Simulation summary

With HSE06+D3, we obtain for cesium silver fluoride (Cs2AgF4) (space group Cmce) a computed E_gap of 2.52 eV. As measured, Cs2AgF4 (phase not stated) has an optical gap of 2.2 eV (charge-transfer absorption, optical absorption).

With LDA, we obtain for alpha-indium(I) chloride (space group P2_13) a computed E_gap of 1.76 eV.

With MS2, we obtain for lithium hydroxide (space group P4/nmm) a computed E_gap of 4.55 eV.

Calculations on RbPSe6 (space group Pca2_1) with PBEsol yield a computed E_gap of 1.70 eV.

With r2SCANh, we obtain for In6S7 (space group P21/m) a computed E_gap of 0.92 eV. Measurements on it find a band gap of 0.75 eV (intrinsic dark conductivity).

With HSE06, we obtain for SrBi2Nb2O9 (space group Cmc21) (on the r2SCAN structure) a computed E_gap of 3.63 eV. In experiments on it, the band gap is 3.43 eV (orthorhombic).

Calculations on sodium lutetium sulfide (space group R-3m) with rev-vdW-DF2 yield a computed E_gap of 2.19 eV.

With DD-RSH-CAM with spin-orbit coupling, we obtain for BWO (space group Pca2_1) (at the r2SCAN geometry) a computed E_gap of 3.89 eV.